In experiments on FeGaO3 (Pc2_1n, Pna21), the ordered moment is 4.5 μB (for Fe, Fe2 site). In experiments on FeGaO3 (orthorhombic Pc2_1n, Pna21), the saturation moment per atom is 0.09 μB (ceramic, 5 K, vibrating sample magnetometry). According to HSE06, FeGaO3 (R-3) has a maximum local moment m_max of 3.99 μ_B, a saturation magnetic polarisation Js of 0.00 T and an E(lowest non-FM order) − E(FM) of -11 meV per magnetic atom.
Experimentally, CePdAl (P-62m) has an ordered moment of 1.6 μB (for Ce, neutron diffraction). At the r²SCAN level, CePdAl (P-62m) (remark: the magnetic order is undecided) shows a maximum local moment m_max of 0.91 μ_B, a saturation magnetic polarisation Js of 0.19 T and a magnitude of the spin polarisation of the Fermi-level density of states of 47 %.
At the r²SCAN level, Zr4Cu2N (Fd-3m) shows a maximum local moment m_max of 0.11 μ_B, a saturation magnetic polarisation Js of 0.10 T, a magnitude of the spin polarisation of the Fermi-level density of states of 20 % and an E(lowest non-FM order) − E(FM) of 6 meV per magnetic atom.
At the r²SCAN level, Cu5Sc5O13 (P1) shows a maximum local moment m_max of 0.56 μ_B, a saturation magnetic polarisation Js of 0.00 T and an E(lowest non-FM order) − E(FM) of -4 meV per magnetic atom.
According to r²SCAN, Y16Bi15VO48 (P1) (remark: the magnetic order is undecided) has a maximum local moment m_max of 1.43 μ_B, a saturation magnetic polarisation Js of 0.02 T and an E(lowest non-FM order) − E(FM) of 0.0 meV per magnetic atom.
According to r²SCAN, Y2IrO6 (P2_1/c) has a maximum local moment m_max of 1.13 μ_B, a saturation magnetic polarisation Js of 0.00 T and an E(lowest non-FM order) − E(FM) of -30 meV per magnetic atom.
According to r2SCAN+U+rVV10, CoWTeO6 (P2_12_12) has a maximum local moment m_max of 2.62 μ_B, a saturation magnetic polarisation Js of 0.00 T and an E(lowest non-FM order) − E(FM) of -12 meV per magnetic atom.
At the r²SCAN level, Mg2AlCr3S8 (R-3m) shows a maximum local moment m_max of 2.79 μ_B, a saturation magnetic polarisation Js of 0.00 T and an E(lowest non-FM order) − E(FM) of -5 meV per magnetic atom.
In experiments on Co2ZrSn (L2_1, Fm-3m), the saturation moment per atom is 0.378 μB. At the r²SCAN level, Co2ZrSn (P4/mmm) shows a maximum local moment m_max of 1.48 μ_B, a saturation magnetic polarisation Js of 0.00 T, a magnitude of the spin polarisation of the Fermi-level density of states of 0.00 % and an E(lowest non-FM order) − E(FM) of -27 meV per magnetic atom.
When MnPdSb (F-43m) is measured, the ordered moment is 3.95 μB (for Mn, XMCD sum rules) and the saturation moment per atom is 1.32 μB (C1b). At the r²SCAN level, half-Heusler MnPdSb shows a maximum local moment m_max of 4.18 μ_B, a saturation magnetic polarisation Js of 0.82 T, a magnitude of the spin polarisation of the Fermi-level density of states of 37 % and an E(lowest non-FM order) − E(FM) of 110 meV per magnetic atom.
At the PBE0 level, Ca7Mg4VO12 (P3m1) shows a maximum local moment m_max of 2.30 μ_B, a saturation magnetic polarisation Js of 0.00 T and an E(lowest non-FM order) − E(FM) of -2 meV per magnetic atom.
According to r2SCAN+rVV10, Cs2MnS2 (Ibam) has a maximum local moment m_max of 4.08 μ_B, a saturation magnetic polarisation Js of 0.00 T and an E(lowest non-FM order) − E(FM) of -161 meV per magnetic atom.
At the r²SCAN level, MnNb2Te6 (C2/m) (remark: the magnetic order is undecided) shows a maximum local moment m_max of 3.54 μ_B, a saturation magnetic polarisation Js of 0.00 T, a magnitude of the spin polarisation of the Fermi-level density of states of 0.00 % and an E(lowest non-FM order) − E(FM) of -1 meV per magnetic atom.
According to r²SCAN, La2YNi (Pnma) (remark: the magnetic order is undecided) has a maximum local moment m_max of 0.03 μ_B, a saturation magnetic polarisation Js of 0.03 T and a magnitude of the spin polarisation of the Fermi-level density of states of 4 %.
Experiment gives NiS (P63/mmc) an ordered moment of 1.45 μB (powder, for Ni, 4.2 K, neutron diffraction). At the r²SCAN level, alpha-NiS (P6_3/mmc) shows a maximum local moment m_max of 1.21 μ_B, a saturation magnetic polarisation Js of 0.00 T and an E(lowest non-FM order) − E(FM) of -272 meV per magnetic atom.
At the r2SCAN+U level, CoTeO4 (P21/c) shows a maximum local moment m_max of 2.62 μ_B, a saturation magnetic polarisation Js of 0.00 T and an E(lowest non-FM order) − E(FM) of -12 meV per magnetic atom.